Computed values

Experimentally, AcOBr (P4/nmm) has a volume of 22.62 Å³/atom (diffraction). HSE06 predicts that AcOBr (actinium oxybromide) (P4/nmm) has a V/N of 23 Å^3/atom.
GGA-PBEsol gives Sr2Ni2Pd4Sn (C2) a V/N of 19 Å^3/atom.